optB88-vdW predicts that Ti2Al2C3 in C2/m has a density of states within about 0.2 eV of the Fermi level of 0.398 states/eV per atom.
optB88-vdW predicts that NbV2Si6 in C222 has a density of states within about 0.2 eV of the Fermi level of 0.499 states/eV per atom.
BEEF-vdW gives Mo2Ti3Hf2N7 in R3m (on the lattice of Cr2Ti3Hf2N7) a density of states within about 0.4 eV of the Fermi level of 0.469 states/eV per atom.
r²SCAN predicts that Mg2SnGeP4 in I-4 has an elastic Debye temperature of 368.8 K.
HSE gives chalcopyrite-type ZnSnP2 a calculated band gap of 1.73 eV. In experiments on it, the band gap is 1.45 eV (chalcopyrite, 300 K, direct, undoped).
r²SCAN gives B1 PuSb a density of states within about 0.2 eV of the Fermi level of 2.550 states/eV per atom, a mean Fermi velocity of 1.014 10⁵ m/s, a spin polarisation near the Fermi level of 97.55 %, a largest spin moment on one atom of 5.106 μB and an energy relative to the Pm-3m structure of -154.9 meV/atom. When it is measured, the ordered moment is 0.75 μB (single crystal, for Pu, neutron diffraction).
PET-OMat-S (machine-learned potential) predicts that SrLaZn2Si2 in C2/c has a shear modulus (Hill average) of 46.94 GPa, a Young's modulus (Hill average) of 112.6 GPa, a highest zone-centre vibration of the computed cell of 311.7 cm⁻¹, an energy relative to the P-3m1 order of 20.37 meV/atom, a Poisson's ratio (Hill average) of 0.199 and a longitudinal speed of sound in a polycrystal of 5.042 km/s.
GGA-PBEsol predicts that Ni9ZnSb2 in I4/mmm (ordered I4/mmm structure with 67% unlike-atom pairs) has a bulk modulus of 197 GPa.